First-principles data

When cubic BAs [F-43m] (at 10 GPa) is calculated with GLLB-SC, the electron band mass is 0.29 m0.
We ran DFT-PBE on ordered Sc0.5Al0.5N [P-4m2] (+1.5% biaxial strain in the (100) plane, other dimensions held) and found that its electron band mass is 0.67 m0.
When TiSiC2 [P3m1] (-1% uniaxial strain along [0001]) is calculated with DFT (LDA), the electron band mass is 0.23 m0.
We ran GFN1-xTB (tight binding) on 3C-SiC [F-43m] (+2% biaxial strain in the (110) plane) and found that its electron band mass is 0.44 m0. Experimentally, unstrained SiC (zincblende, F-43m) has an electron mass of 0.31 m_e.
When AgNCO [R3m] is calculated with DFT-r2SCAN, the electron band mass is 0.65 m0.
When AlGaScN3 [P3m1] is calculated with r²SCAN+rVV10, the electron band mass is 0.50 m0.
When hexagonal Li3P [P63/mmc] (+1% biaxial strain in the (11-20) plane) is calculated with WC, the electron band mass is 0.29 m0.
We ran DFT-PBEsol on zinc-blende CdTe [F-43m] (+1% biaxial strain in the (001) plane, other dimensions held) and found that its electron band mass is 0.05 m0. In the lab, unstrained CdTe (F-43m) shows an electron mass of 0.095 m_e.
When wurtzite ZnS [P63mc] (+3% biaxial strain in the (0001) plane, other dimensions held) is calculated with PBEsol+D3(BJ), the electron band mass is 0.17 m0. Measurements on unstrained ZnS (P63mc) find an electron mass of 0.28 m_e (experimental value quoted from Madelung's 1992 compilation).
We ran WC on LiF [Fm-3m] (at 3 GPa) and found that its electron band mass is 0.89 m0.
When rock salt NaCl [Fm-3m] is calculated with DFT-PBE, the electron band mass is 0.40 m0.
We ran DFT-PBE on HfGeO4 [Cmmm] and found that its electron band mass is 0.34 m0.
We ran DFT-r2SCAN on macedonite (TiPbO3) (+1% biaxial strain in the (001) plane) (remark: doubtful) and found that its electron band mass is 0.85 m0.
When rock salt RbF is calculated with DFT-PBE, the electron band mass is 0.48 m0.
When TlNaS2 [R-3m] is calculated with DFT (LDA), the electron band mass is 0.36 m0.
We ran DFT-r2SCAN on MgZnO2 [P-4m2] (-0.8% biaxial strain in the (100) plane) and found that its electron band mass is 0.30 m0.
When Sc3AlN4 [I4/mmm] (+1% biaxial strain in the (001) plane, other dimensions held) is calculated with LAK, the electron band mass is 0.31 m0.
We ran DFT-PBE on GaB2N2P [I-4m2] (remark: doubtful) and found that its electron band mass is 0.51 m0.
We ran AM05 on HgZn2S3 [P3m1] and found that its electron band mass is 0.11 m0.
When RbO3Cl [R3m] is calculated with DFT-PBEsol, the electron band mass is 1.22 m0.
When K2PtBr4 [P4/mmm] (-1% biaxial strain in the (001) plane) is calculated with LAK, the electron band mass is 0.63 m0.
We ran PBE+D3(BJ) on alpha-quartz SiO2 [P3121] (+2% biaxial strain in the (0001) plane) and found that its electron band mass is 0.51 m0. Measurements on SiO2 (amorphous) find an electron mass of 0.5 m_e (film, tunnelling effective mass, thermally grown thin oxide, Fowler-Nordheim tunnelling).
When Au2S [Pn-3m] is calculated with DFT-PBEsol, the electron band mass is 0.19 m0.
When ScCuS2 [P3m1] is calculated with DFT (LDA), the electron band mass is 0.62 m0.
We ran DFT (LDA) on ordered Mg0.5Cd0.5GeO3 [R3] and found that its electron band mass is 0.28 m0.
When antifluorite Na2O (-3% uniaxial strain along [001]) is calculated with DFT-PBEsol, the electron band mass is 0.32 m0.
When PtLi8O6 [R-3] is calculated with DFT-PBEsol, the electron band mass is 2.99 m0.
We ran TASK on Ca2AsI [R-3m] (remark: doubtful) and found that its electron band mass is 0.45 m0.
We ran DFT (LDA) on rock-salt BaTe [Fm-3m] (+2% biaxial strain in the (110) plane) (remark: doubtful) and found that its electron band mass is 0.34 m0.
We ran DFT (LDA) on CdBa3F8 [Pm-3m] and found that its electron band mass is 0.51 m0.
When β-SrCN2 [R-3m] (-1.6% biaxial strain in the (0001) plane) is calculated with DFT-PBEsol, the electron band mass is 0.58 m0.
We ran DFT (LDA) on AlGa2P2Sb [I-4m2] (on the lattice of Ga2AlP2As) and found that its electron band mass is 0.16 m0.